When Na3Cl2Br in P-6m2 is calculated with SevenNet-0 (machine-learned potential), the second-order elastic constant C44 is 5.97 GPa.

We ran r2SCAN on ordered Mo0.5W0.5O3 in No. 123 (+1.5% biaxial strain in the (001) plane, other dimensions held) and found that its E(ε) − E(0) is 12.41 meV/atom and its average in-plane stress (tensile positive) is 9.303 GPa.

We ran PBE on CoPtPdZn in No. 25 and found that its V/N is 14.0 Å³/atom.

We ran SevenNet-0 (machine-learned potential) on InGaAlAs3 in No. 156 (+1.5% uniaxial strain along [11-20], other dimensions held) (remark: without LO-TO splitting) and found that its highest optical phonon frequency at Γ is 287 1/cm.

We ran PBE on ordered AlP0.5As0.5 in No. 160 (at 2 GPa) and found that its volume strain ε_V is -2.512 %.

When CuPt-ordered InGaP2 in R3m (at 1.5 GPa) is calculated with RPBE (remark: without LO-TO splitting), the highest optical phonon frequency at Γ is 345 1/cm. Experiment gives InGaP2 (alloy, F-43m) at ambient pressure a highest zone-centre phonon of 372 cm⁻¹ (infrared transmission).

When W2MoS4Se2 in No. 156 (+2% uniaxial strain along [0001]) is calculated with GFN1-xTB (tight binding), the reciprocal of the direction-averaged inverse hole effective mass is 0.905 mₑ, the E(ε) − E(0) is 1.449 meV/atom and the uniaxial stress (tension positive) is 1.231 GPa.

We ran HSE06+D3(BJ) on Zn6SSe5 in No. 156 and found that its theoretical minimum direct band gap is 2.365 eV.

We ran r2SCAN on Cs2LiSbBr6 in No. 123 and found that its theoretical minimum direct band gap is 0.218 eV.

When FeCoB2 in No. 11 (+2.4% biaxial strain in the (010) plane) is calculated with PBEsol (remark: doubtful), the E(ε) − E(0) is 10.82 meV/atom.

We ran PBEsol+D3 on Ga2Al3P3As2 in No. 160 (remark: doubtful: it includes the strain energy of another functional's geometry) and found that its ΔE_f is -0.45 eV/atom.

We ran PET-OMAD-S (machine-learned potential) on Au4NCl in No. 119 (remark: without LO-TO splitting) and found that its highest optical phonon frequency at Γ is 471 1/cm.

When BaCuGaP2 in No. 119 (-0.5% uniaxial strain along [100]) is calculated with PBEsol, the E(ε) − E(0) is 0.283 meV/atom.

We ran r2SCAN on calcite-type gallium borate in No. 167 (-2.4% biaxial strain in the (0001) plane) and found that its E(ε) − E(0) is 17.76 meV/atom and its average in-plane stress (tensile positive) is -13.80 GPa.

We ran PBEsol on a sheet of InScSTe2 (-2% biaxial strain in its plane) and found that its lowest optical phonon frequency at Γ (imaginary shown as negative) is 28.51 1/cm.

When a freestanding sheet of NiIBr (+2% biaxial strain in its plane) is calculated with PBEsol, the net magnetization is 0.67 μB per atom.

We ran SevenNet-0 (machine-learned potential) on LaPb2TaO6 in No. 123 and found that its V/N is 16.3 Å³/atom.

We ran rVV10 on ZrSe2 in P21/c and found that its θ_D from the mean sound velocity is 253.1 K.

We ran GFN1-xTB (tight binding) on GeSi2N4 in Cc (-3% biaxial strain in the (001) plane) (remark: doubtful) and found that its reciprocal of the direction-averaged inverse hole effective mass is 2.525 mₑ.

When In6Ga2Se5S3 in No. 156 (+3% uniaxial strain along [1-100]) is calculated with HSE06@PBE, the theoretical minimum direct band gap is 0.850 eV.

We ran HSE06@PBE on Cs2Li2TeSe3 in No. 156 (at 0.5 GPa) and found that its theoretical energy gap is 1.68 eV.

We ran PBE on MoAl2 in No. 139 and found that its lowest optical phonon frequency at Γ (imaginary shown as negative) is 239.3 1/cm.

When InScAsCl in No. 160 (at 2 GPa) is calculated with rev-vdW-DF2, the theoretical minimum direct band gap is 1.434 eV.

We ran r2SCAN on NbMn in No. 166 (+4.5% shear strain between [1-100] and [0001]) and found that its density of states within about 0.2 eV of the Fermi energy is 0.854 states/eV per atom, its average Fermi velocity is 5.020 10⁵ m/s, its E(ε) − E(0) is 2.431 meV/atom and its shear component of the stress tensor is 1.045 GPa.

We ran rigid-ion Morse (force field) on ordered Sn0.5Ge0.5O2 in No. 113 and found that its V/N is 10.6 Å³/atom.

When KLiNb2O6 in No. 155 is calculated with MS2, the effective mass of electrons is 0.50 mₑ.

When Ba4Ti3O10 in No. 64 (+1.2% uniaxial strain along [010]) is calculated with PBEsol (remark: doubtful), the reciprocal of the direction-averaged inverse hole effective mass is 1.643 mₑ.

When antimony in No. 194 is calculated with r2SCAN, the density of states within about 0.2 eV of the Fermi energy is 0.642 states/eV per atom and the average Fermi velocity is 11.46 10⁵ m/s.

We ran LAK on Sr2FeTaO6 in No. 123 and found that its density of states within about 0.2 eV of the Fermi energy is 0.105 states/eV per atom, its spin polarisation in the vicinity of the Fermi level is -62.45 % and its maximum spin magnetic moment on a single atom is 4.140 μB.

We ran MACE-MPA-0 (machine-learned potential) on Cr6RuIrN2 in No. 123 (+3% biaxial strain in the (001) plane, other dimensions held) and found that its E(ε) − E(0) is 28.11 meV/atom and its average in-plane stress (tensile positive) is 11.85 GPa.

When NiAg7 in No. 65 is calculated with PET-OMat-S (machine-learned potential) (remark: without LO-TO splitting), the highest optical phonon frequency at Γ is 185 1/cm.

We ran PBE on Nb3V2CN4 in R-3m (remark: doubtful: it includes the strain energy of another functional's geometry) and found that its ΔE_f is -0.84 eV/atom.